Compound & Symmetry & System & Theory & Remark & Result & lab value \\
\hline
CaMg$_2$Se$_3$(110) surface & I4/mmm, no. 139 & - & r2SCAN+rVV10 & - & ionization energy 5.19 eV & - \\
mercuric selenide & P4$_2$/mnm, no. 136 & - & r2SCAN+rVV10 & - & net magnetic moment 0.00 μB/atom & - \\
Mn$_6$N & C2/m, no. 12 & - & DFT-r2SCAN & - & bulk modulus 86 GPa & - \\
Mn$_4$GeSe$_2$ & I4/mmm, no. 139 & - & r2SCANh & - & net magnetic moment 0.00 μB/atom & - \\
Cu2Ni2Fe5O12 & C2/m & - & DFT-r2SCAN & - & net magnetic moment 0.00 μB/atom & - \\
ZrMo$_2$O$_5$ & P1, no. 1 & - & DFT-r2SCAN & - & formation energy -2.46 eV/atom & - \\
SrLaCuMnO$_6$ & R3, no. 146 & - & r2SCAN+U & - & formation energy -2.37 eV/atom & - \\
ZnGa$_2$SnN$_4$ & Pna2$_1$, no. 33 & - & DFT-r2SCAN & - & shear modulus 90 GPa; Young's modulus 231 GPa & - \\
NiSc$_3$O$_6$ & P2$_1$/c, no. 14 & - & r2SCAN+U & - & net magnetic moment 0.00 μB/atom & - \\
HfSnWSe$_6$ & P$\bar{1}$, no. 2 & - & r2SCAN+rVV10 & - & formation energy -0.81 eV/atom & - \\
Tl2WO6 & Pbcn & - & DFT-HSE06 & - & calculated band gap 2.90 eV & - \\
Ti2Co3Si & P63/mmc & - & DFT-r2SCAN & - & density 6.90 g/cm³; cohesive energy 5.20 eV/atom; states at Fermi level 0.893 per eV per atom & - \\
Sr$_3$PbSe$_4$ & I4/mmm, no. 139 & - & r2SCAN+rVV10 & - & net magnetic moment 0.00 μB/atom & - \\
Fe$_4$GeO$_8$ & R3m, no. 160 & - & DFT-r2SCAN & - & bulk modulus 171 GPa & - \\
pseudobrookite iron(III) titanate & - & - & a test of r2SCAN+U's magnetic order (no splitting calculated) & not an altermagnet & mean altermagnetic splitting in HSE06 0.000 eV & - \\
Mn(SH)Br & Pmn2$_1$, no. 31 & - & r2SCAN+rVV10 & - & bulk modulus 44 GPa & - \\
La$_2$MnIrN$_4$ & C2/m, no. 12 & - & DFT-r2SCAN & - & largest atomic moment 2.10 μB; magnetisation 0.00 T; size of the spin polarisation at Fermi level 0.00 %; lead of parallel spins over the best other order -143.4 meV per magnetic atom & - \\
Sr$_3$Cu$_2$O$_4$ & C2/m, no. 12 & - & DFT-r2SCAN & - & density 4.97 g/cm³; energy above competing phases 116 meV/atom; cohesive energy 4.82 eV/atom & - \\
Ti$_4$Ni$_3$Sn$_4$(100) surface & P$\bar{4}$3m, no. 215 & no spin & DFT-r2SCAN & - & surface energy 1.39 J/m2 & - \\
Cu$_2$HfRuS$_5$ & P1, no. 1 & no spin & r2SCAN+rVV10 & - & formation energy -0.83 eV/atom & - \\
Li$_3$Mn$_8$Ga$_5$ & Pm$\bar{3}$m, no. 221 & - & DFT-r2SCAN & - & largest atomic moment 3.89 μB; magnetisation 0.00 T; size of the spin polarisation at Fermi level 0.00 %; lead of parallel spins over the best other order -77 meV per magnetic atom & - \\
Ba$_3$Sn$_3$N$_4$ & P2$_1$, no. 4 & - & DFT-r2SCAN & - & volume 26.3 Å³/atom & - \\
Na$_2$Mg$_6$(CO$_3$)$_7$ & P$\bar{3}$c1, no. 165 & - & DFT-HSE06 & - & calculated band gap 6.79 eV & - \\
AuCAs & P2/m, no. 10 & - & r2SCAN+rVV10 & - & density 9.63 g/cm³; energy above competing phases 51 meV/atom; states at Fermi level 0.17 per eV per atom & - \\
V$_3$PdSb$_3$ & P3$_1$12, no. 151 & - & r2SCAN+rVV10 & - & volume 19.2 Å³/atom & - \\
guyanaite (chromium oxide hydroxide) & Pmn2$_1$, no. 31 & - & r2SCAN+U & - & density 4.51 g/cm³; energy above competing phases -12 meV/atom & CrO(OH) (bracewellite, Pnma): density = 4.286 g/cm³ (X-ray density) \\
Ni$_2$Pd$_4$Te & I4/mmm, no. 139 & - & DFT-r2SCAN & - & volume 15.3 Å³/atom & - \\
Sr8Ru4WTeO24 & C2/m & (001) surface & DFT-r2SCAN & - & surface energy 0.67 J/m2 & - \\
Bi$_2$FePdO$_6$ & P1, no. 1 & - & r2SCAN+U+rVV10 & - & largest atomic moment 3.87 μB; magnetisation 0.00 T; lead of parallel spins over the best other order -171 meV per magnetic atom & - \\
CeAgCl$_6$ & P2$_1$/c, no. 14 & - & r2SCAN+U & - & largest atomic moment 0.37 μB; magnetisation 0.00 T; lead of parallel spins over the best other order -2 meV per magnetic atom & - \\
HfTa$_2$W$_4$ & R$\bar{3}$m, no. 166 & - & DFT-r2SCAN & - & formation energy -0.06 eV/atom & - \\
LaHg$_2$ & P6/mmm, no. 191 & - & DFT-r2SCAN & - & volume 26.5 Å³/atom & volume = 25.83 Å³/atom (diffraction) \\